r2SCAN+U run on (10-11)-oriented huntite-type GdCr3(BO3)4 surface finished: surface energy = 1.12 J/m2
r²SCAN run on BaIn2Te4 [Cccm], (010) surface finished: surface energy = 0.32 J/m2
Boltzmann transport at a constant relaxation time (r2SCAN's bands fitted to HSE06's, with spin-orbit coupling) run on kesterite Ag2ZnGeS4 [I-4], temperature: 600, bands: hse06, doping: 19 finished: Seebeck coefficient with 10¹⁹ electrons per cm³ at 600 K from the bands alone = -193 μV/K, conductivity mass with 10¹⁹ electrons per cm³ at 600 K = 0.23 mₑ, complexity factor with 10¹⁹ electrons per cm³ at 600 K = 0.8, peak power factor with electrons at 600 K for 10 fs = 4.9 μW/(cm K²), peak power factor with electrons at 600 K for 10 fs along the best axis = 4.9 μW/(cm K²), ratio of the best axis's peak power factor with electrons at 600 K to the worst axis's at that doping = 1.0
HSEsol run on NaSmS2 (sodium samarium sulfide) [R-3m] finished: formation energy = -2.04 eV/atom
GGA-PBEsol run on CaNi2Ge2 [I4/mmm], wavelength: 633, thickness: 10 finished: mean absorption of a small sphere in water from 400 to 700 nm = 21.0 μm² per μm³, mean absorption of a small sphere in water from 700 to 1350 nm = 8.9 μm² per μm³, mean ε2 of the transitions between bands from 800 to 2500 nm = 22.2
an optimally tuned hybrid (PBE-based, with a spin-orbit correction) run on Ca4ZrN4 (calcium zirconium nitride) [P-1] finished: calculated excess of the least direct gap over the band gap, by the optimally tuned hybrid = 0.08 eV
strained cells' levels (r2SCAN, without spin-orbit coupling) run on MgIn2Te4 [I-4] finished: holes' deformation potential = 1.5 eV
r²SCAN run on InAl2N3 (indium aluminum nitride) [Cmc21] finished: density = 4.92 g/cm³, energy above competing phases = 8 meV/atom, cohesive energy = 5.11 eV/atom
r²SCAN run on TiAl3C3 (titanium aluminum carbide) [P63/mmc] finished: lowest plasma frequency of any direction = 0.69 eV, highest plasma frequency of any direction = 4.57 eV, plasma frequency along a = 4.57 eV, plasma frequency along b = 4.57 eV, plasma frequency along c = 0.69 eV, root-mean-square Fermi velocity = 5.40 10⁵ m/s
r²SCAN run on hexagonal LiZnSb [P63mc] finished: volume = 20.2 Å³/atom
r²SCAN run on Tb5MgIn3 [P63/mcm] finished: density = 7.79 g/cm³, energy above competing phases = 7 meV/atom, states at Fermi level = 0.64 per eV per atom
r2SCAN+U run on alpha-B2O3 [P3121] finished: volume = 9.2 Å³/atom [lab value: volume 9.05 Å³/atom (diffraction)]
r²SCAN run on CaFe2O4-type SrY2O4 finished: lattice thermal conductivity along a at 300 K by the Boltzmann equation in r2SCAN = 3.11 W/(m K), lattice thermal conductivity along b at 300 K by the Boltzmann equation in r2SCAN = 7.13 W/(m K), lattice thermal conductivity along c at 300 K by the Boltzmann equation in r2SCAN = 2.87 W/(m K), free path beyond which half of the heat is carried at 300 K by the Boltzmann equation in r2SCAN = 20.1 nm, mean lattice thermal conductivity with one isotope of each element at 300 K by the Boltzmann equation in r2SCAN = 4.38 W/(m K), share of the heat-carrying phonons' scattering that is by four-phonon collisions at 300 K by the Boltzmann equation in r2SCAN = 11.5 % [lab value: thermal conductivity 7.6 W/(m K) (polycrystal, 300 K, 98.8% dense, laser flash), thermal conductivity 7.6 W/(m K) (polycrystal, 99% dense, 300 K, laser flash with DSC heat capacity)]
r²SCAN run on (11-21)-oriented intermetallic Hf6NiSn2 surface [P-62m], NSP calculation finished: surface energy = 1.82 J/m2
r²SCAN run on (1 0 1)-oriented CdSiN2 surface [I-42d] finished: surface energy = 2.03 J/m2
r2SCAN, for the best-conducting or the mean polarisation run on intermetallic Ti2NbBi [P42/mmc] (remark: above a zero of ε1 at 1.15 eV that is too damped to count) finished: energy of the lowest plasmon for the best-conducting or the mean polarisation = 18.01 eV